At the r2SCAN level, Cd$_{4}$HgSe$_{5}$ (space group R3m) (at 8 GPa) shows a volume of 25.7 Å³ per atom. At the r2SCAN level, anhydrite (calcium sulfate) (uniaxial [100] strain of -0.8%) shows a volume of 12.6 Å³ per atom. In the lab, unstrained CaSO4 (Cmcm) shows a volume of 12.73 Å³/atom (diffraction). According to LDA, 6H-zinc sulphide has a volume of 18.7 Å³ per atom. In experiments on ZnS (8-layer polytype, P63mc), the volume is 19.71 Å³/atom (diffraction). According to MACE-MPA-0+D3(BJ) (machine-learned potential), SrCaSc2P2O2 (space group Pm) (remark: doubtful: it relaxed to a cell whose proportions differ from the given one's by over 8%) has a volume of 21.7 Å³ per atom. According to SCAN, half-Heusler ZrRhBi (biaxially strained by +2% in the (001) plane) has a volume of 22.1 Å³ per atom. At the PET-MAD-S 1.6 (machine-learned potential) level, SrCaPt3Zn (space group R3m) shows a volume of 19.3 Å³ per atom. According to PET-MAD-S 1.6 (machine-learned potential), magnesium selenide (space group R3m) (uniaxial [1$\bar{1}$00] strain of +3%) has a volume of 26.6 Å³ per atom. At the PBEsol level, Ga$_{5}$N$_{2}$As$_{2}$Sb (space group R3m) shows a volume of 18.8 Å³ per atom. At the MS2 level, NaCaBi (space group F$\bar{4}$3m) shows a volume of 34.9 Å³ per atom. At the r2SCAN level, MnNi$_{2}$SnN (space group P4/mmm) shows a volume of 12.0 Å³ per atom. At the PBEsol level, Cd$_{2}$SnPbPSb$_{3}$ (space group P1) shows a volume of 32.4 Å³ per atom. According to PBEsol, YFe$_{2}$P$_{2}$ (space group I4/mmm) has a volume of 13.4 Å³ per atom. At the PBEsol level, Sc$_{2}$ZrTiAg$_{8}$ (space group I4/mmm) shows a volume of 17.7 Å³ per atom. According to PBEsol, TiPdNiAl (space group F$\bar{4}$3m) has a volume of 13.6 Å³ per atom. At the PBEsol level, fct CoPt shows a volume of 12.9 Å³ per atom. As measured, it has a volume of 13.34 Å³/atom (diffraction). At the PET-OMAD-S (machine-learned potential) level, SnC (space group P42/mnm) shows a volume of 16.7 Å³ per atom. At the MACE-MPA-0 (machine-learned potential) level, BaCaY$_{4}$O$_{8}$ (space group F$\bar{4}$3m) shows a volume of 17.2 Å³ per atom. At the PET-MAD-S 1.6 (machine-learned potential) level, SnGe$_{6}$Si (space group P3m1) (at 1.5 GPa) shows a volume of 23.5 Å³ per atom. According to SG4, chalcopyrite copper indium diselenide has a volume of 24.1 Å³ per atom. Measurements on it find a volume of 24.26 Å³/atom (diffraction). At the mBEEF level, CdRh$_{2}$In (space group Fm$\bar{3}$m) shows a volume of 16.2 Å³ per atom. According to Stillinger-Weber (force field), CdZn2Se3 (space group P3m1) (at 1.5 GPa) has a volume of 23.7 Å³ per atom. According to PET-OMat-S (machine-learned potential), Al$_{2}$PSb (space group R3m) (biaxially strained by -1.2% in the (0001) plane) has a volume of 24.9 Å³ per atom. According to PBEsol, Ra$_{4}$S$_{3}$O (space group C2/m) has a volume of 30.7 Å³ per atom. At the PBEsol level, NbIrAgAl (space group F$\bar{4}$3m) shows a volume of 15.7 Å³ per atom.